LDA predicts that Cs2SrMnI5Br (I4mm, no. 107) (remark: doubtful: it includes the strain energy of another functional's geometry) has an enthalpy of mixing ΔH_mix from the Fm-3m end members Cs2SrMnBr6 and Cs2SrMnI6 of 2.343 meV per atom.
HSE06 gives CdY2Ag (P4/mmm, no. 123) a ΔE_f of -0.4 eV per atom.
r2SCAN gives La4Ti3O12 (R-3, no. 148) ((0001)-plane biaxial strain: +0.75%) a calculated direct band gap of 3.373 eV. As measured, unstrained La4Ti3O12 (R-3) has a band gap of 3.95 eV (powder, diffuse reflectance onset).
HSE06 gives TiSeTe (P3m1) an electronic density of states near the Fermi level (within about 0.2 eV) of 0.258 states/eV per atom and a Fermi velocity averaged over the Fermi surface of 3.705 10⁵ m/s.
PET-MAD-S 1.6 (machine-learned potential) gives RbK2H2F (I4/mmm, no. 139) a lowest zone-centre optic mode frequency (negative when imaginary) of 63.81 cm⁻¹.
LDA predicts that marcasite-type FeSe2 (Pnnm) has a calculated direct band gap of 0.723 eV.
r²SCAN+rVV10 gives Cd2MnI6 (P-31m, no. 162) a lattice parameter a of 7.286 angstrom, a length of lattice vector c of 6.877 angstrom, a crystallographic density D_x of 5.469 g/cm^3, a nearest-neighbor distance averaged over all atoms of 2.931 angstrom and an average distance between I and its 3 nearest neighbours of 2.964 angstrom.
r2SCAN predicts that manganese metasilicate (MnSiO3) (R-3, no. 148) ((0001)-plane biaxial strain: -0.8%) has a calculated direct band gap of 3.554 eV.
LDA gives LiAsCO (Cmcm) a ΔE_f of -0.5 eV per atom.
PBEsol gives tantalum trialuminide (TaAl3) (P4/mmm, no. 123) (remark: doubtful) an electronic density of states near the Fermi level (within about 0.2 eV) of 0.386 states/eV per atom.
PBEsol gives RuAl7 (Fmmm, no. 69) a Hill shear modulus of 64.89 GPa, an aggregate Young's modulus Y (VRH) of 164.4 GPa, a VRH Poisson's ratio of 0.267, a v_L (polycrystal) of 7.134 km/s, a transverse acoustic velocity v_T in polycrystalline form of 4.024 km/s and a Θ_D (elastic) of 540.2 K.
r2SCAN predicts that In2AlGaS4 (I-42m, no. 121) (remark: without LO-TO splitting) has an ω_max(Γ) of 458 cm⁻¹.
PBEsol predicts that β-strontium cyanamide (under 6 GPa pressure) has an electron effective mass m* of 0.57 m_e.
r²SCAN+SOC gives L21 LuAu2In a calculated energy gap of 0.0 eV.
GW (G0W0 from PBEsol) predicts that BiSbTe5 (Cm, no. 8) (uniaxially strained by -2% along [010]) has a calculated energy gap of 0.8 eV.
PBEsol predicts that CuGeBiTe (R3m) has a bulk elastic modulus of 53 GPa.
HSEsol predicts that CdPbSeTe (P3m1, no. 156) (under 4.5 GPa pressure) has a calculated direct band gap of 0.467 eV.
PET-MAD-S 1.6 (machine-learned potential) gives Fr2LaInI6 (Fm-3m, no. 225) an atomic volume of 54 Å³/atom.
SevenNet-0 (machine-learned potential) gives CoIr3Sb4S4 (R3) a ΔE_f of -0.4 eV per atom.
HSE06 gives AgCuAl6 (Fm-3m, no. 225) an atomic volume of 16 Å³/atom.
TM gives Ca4PbO5 (I4/m) a ΔE_f of -2.6 eV per atom.
vdW-DF-C09 gives MgNbCu4 (F-43m, no. 216) an electronic density of states near the Fermi level (within about 0.2 eV) of 0.816 states/eV per atom.
HSE06 gives Pb4SSe2Te (R3m, no. 160) (under 6 GPa pressure) a relative volume variation of -9.297 %.
LDA predicts that Sn2Se3 (R-3m) (remark: without LO-TO splitting) has an ω_max(Γ) of 207 cm⁻¹.
HSE06 predicts that LaAuZn2Ga (Imm2, no. 44) has a calculated energy gap of 0.0 eV.
r²SCAN+D3(BJ) predicts that TaNb3Se2 (P4mm, no. 99) has a lattice parameter a of 3.379 angstrom, a length of lattice vector c of 9.818 angstrom, a crystallographic density D_x of 9.150 g/cm^3, a nearest-neighbor distance averaged over all atoms of 2.708 angstrom, a distance from selenium to the closest atom in its first coordination shell of 2.651 angstrom and a longest Se bond length in the first coordination shell of 2.822 angstrom.
PET-OMAD-S (machine-learned potential) gives CoN (F-43m) (-3% uniaxial strain along [110]) (remark: without LO-TO splitting) an ω_max(Γ) of 635 cm⁻¹.
PET-MAD-S 1.6 (machine-learned potential) predicts that NbP4 (C2/c) has a ΔE_f of -0.4 eV per atom.
PET-OMat-S (machine-learned potential) gives Co3Ga2Ge (Cmmm, no. 65) (remark: without LO-TO splitting) an ω_max(Γ) of 248 cm⁻¹.
LDA gives B7P2As3Sb2 (R3m, no. 160) (remark: doubtful: it includes the strain energy of another functional's geometry) a ΔE_f of 0.1 eV per atom.
PET-MAD-S 1.6 (machine-learned potential) predicts that Cu5In (P-6m2) has an atomic volume of 14 Å³/atom.
rVV10 gives ScAs3Se6 (R3m) an atomic volume of 24 Å³/atom.